DFT results

Crystal  Symmetry  System  Theory  Remark  Result  measured
cubic LaIn3 intermetallic  Pm-3m  H interstitial (H_i)  DFT (r2SCAN)  -  single-atom hydrogen binding energy in the host -0.41 eV; relaxation volume of one H interstitial 5.2 Å³; change in total magnetic moment of the cell on adding one H atom 0.00 μ_B  -
PbInF7  P21/c  -  hybrid DFT (HSE06)  -  calculated VBM–CBM gap 4.08 eV  -
tetragonal Ca2PCl  I4_1/amd  -  r2SCAN+rVV10  -  net spin moment 0.00 μB per atom  -
orthorhombic SrK2Br3Cl  Pnnm  Br vacancy (V_Br)  the study of a defect in DD-RSH-CAM (on r2SCAN's structures)  -  DD-RSH-CAM acceptor ionisation energy of the defect, measured from the valence band edge 6.89 eV; deepest defect level from the nearest band edge (DD-RSH-CAM) 1.70 eV; anion vacancy donor level below the conduction band minimum (DD-RSH-CAM) 1.70 eV  -
AlInAs2/Al3InAs2Sb2 (anion first, ε = −2% in Al3InAs2Sb2)  -  -  Ours   (LDA)  positive if it keeps its carrier in the second material  valence band offset 0.243 eV; conduction-band offset ΔEc -0.243 eV  -
Si: silicon with 2 Si added, structure cc2578  -  -  Ours   (PBEsol)  -  total energy change from the initial state 0.76 eV  -
threefold-coordinated oxygen vacancy adjacent to Y in HfO2 at Δμ(O) = −2 eV  -  -  hybrid DFT (HSE06)  -  trap depth Et for the first electron 1.96 eV; first-electron lattice relaxation energy E_rel 1.17 eV; E_bind 0.747 eV  -
cubic zinc telluride (1 1 0)  F-43m  -  r2SCAN+rVV10  -  ionisation potential (IP) with the slab's exchange-correlation functional 5.36 eV; χ (same functional as the slab calculation) 3.53 eV  ionisation energy 5.76 eV ((110) face); ZnTe (F-43m): electron affinity 3.53 eV
La2Ni2As  Cmcm  -  r2SCAN+rVV10  -  mean atomic volume 21.7 Å^3/atom  -
Sn knocked out of GaAs at +1.5% strain  -  -  VASP (LDA)  -  minimum recoil energy for displacement 11.3 eV; Frenkel pair formation energy 5.34 eV; return barrier Eb 0.457 eV; relaxation volume of the pair 1.79 Å³  -
rhombohedral AuAlO2 (gold aluminum oxide)  R-3m  -  DFT (r2SCAN)  -  incompressibility 195 GPa  -
hexagonal Mg3Au intermetallic  P6_3/mmc  -  DFT (r2SCAN)  -  E_f -0.41 eV/atom  -